First-principles data

formula  symmetry  observed  method  formation energy from the elements [eV/atom]
TaWCo6  P-6m2  -  r2SCAN meta-GGA  0.00
In5S5Br  Pmn21  -  r2SCAN meta-GGA  -0.75
YPtAl3  Pnma  -  r2SCAN meta-GGA  -0.88
Tl2Cu3AcF12  R-3m  -  r2SCAN meta-GGA  -2.46
Na3Nd2HoSe6  C2/m  -  r²SCAN+rVV10  -1.97
Na2RuO3  C2/m  -  r2SCAN meta-GGA  -1.53
La6PdZn2  P-62m  -  r2SCAN meta-GGA  -0.31
TiCu4ZnIn2  P4/mmm  -  r2SCAN meta-GGA  -0.07
Li2CaAl2Ge2  R-3m  -  r2SCAN meta-GGA  -0.45
Cu3S2  R32  -  r2SCAN meta-GGA  -0.22
K2AgSb  Cmcm  -  r²SCAN+rVV10  -0.48
SrIrZn  Imma  -  r2SCAN meta-GGA  -0.30
Fe6GeSi  P4/mmm  -  r2SCAN meta-GGA  -0.14
Sr2InGe  P21/m  -  r2SCAN meta-GGA  -0.64
Mn2Co4GaGe  R-3m  -  r2SCAN meta-GGA  -0.26
La3Ag11  Immm  -  r2SCAN meta-GGA  -0.21
LaBi2TaO7  Imma  -  r2SCAN meta-GGA  -2.42
CuSe2  P63/mmc  CuSe2 (Pnnm): formation enthalpy -43.1 kJ/mol (at 298 K, by calorimetry)  r2SCAN meta-GGA  -0.11
ScIn2CrO6  R3  -  r²SCAN+U  -2.50
CsNa2Fe3(P2O7)2Cl  C2/c  -  r²SCAN+U  -2.32
Cr2RuRh9  P4/mmm  -  r2SCAN meta-GGA  -0.09
Li2MnP4O12  Pnma  -  r²SCAN+U  -2.49
SrAg2FeF8  P2/m  -  r²SCAN+U  -2.43
Sc2S  P63mc  -  r2SCAN meta-GGA  -1.38
La3Ni2Si3  Cmcm  -  r2SCAN meta-GGA  -0.72
C18H17NO4  P-1  -  r²SCAN+rVV10  -0.22
BaNbV2O8  C2/m  -  r²SCAN+U  -2.79
Ti2SiC MAX phase  -  -  r2SCAN meta-GGA  -0.86
Sc3CoAg2  Cmmm  -  r2SCAN meta-GGA  -0.27
MgNiAs  P4/nmm  -  r2SCAN meta-GGA  -0.52
LaYPd6  P4/mmm  -  r2SCAN meta-GGA  -0.85
Y2Au4InAl3  P-4m2  -  r2SCAN meta-GGA  -0.72